SOGGA gives BeZn2STe2 in #186 a volume of 22.8 Å³ per atom.

PBEsol+DMFT gives TiRhAl5 in #123 a largest lasting moment of a d shell in the paramagnet of 0.162 μB and a largest instantaneous moment of a d shell of 1.653 μB.

PBEsol gives the (110) surface of WPd8 in I4/mmm (5.8 Å film) a density of states within about 0.2 eV of the Fermi level of 0.766 states/eV per atom.

LDA gives the (11-20) surface of SrIrGaO6 in P312 (10.3 Å film) an ionization potential of 6.02 eV.

evGW@r2SCAN gives substitutional In on the B site in CuBO2 in #122 (1 in 10) a calculated widest gap near the Fermi level of 2.386 eV and a calculated gap between filled and empty levels of 2.386 eV.

Stillinger-Weber (force field) predicts that Cd5S3Te2 in Imm2 has a shear modulus (Hill average) of 29.24 GPa, a Young's modulus (Hill average) of 73.82 GPa, a Poisson's ratio (Hill average) of 0.262, a longitudinal speed of sound in a polycrystal of 4.107 km/s, a transverse speed of sound in a polycrystal of 2.331 km/s and an elastic Debye temperature of 253.5 K.

LAK gives N substituting for C (next to 3 Hf and 3 V) in Hf2VC3 in P-3m1 (1 in 12) (remark: doubtful: it includes the strain energy of another functional's geometry) a substitution energy of -1.69 eV.

In the lab, ScTaFe4 (alloy, P63/mmc) shows an ordered moment of 0.32 μB (for Fe, 1.5 K, neutron powder diffraction). r2SCAN predicts that ScTaFe4 in #216 has a density of states within about 0.4 eV of the Fermi level of 0.535 states/eV per atom, a spin polarisation near the Fermi level of 6.33 % and a largest spin moment on one atom of 2.445 μB.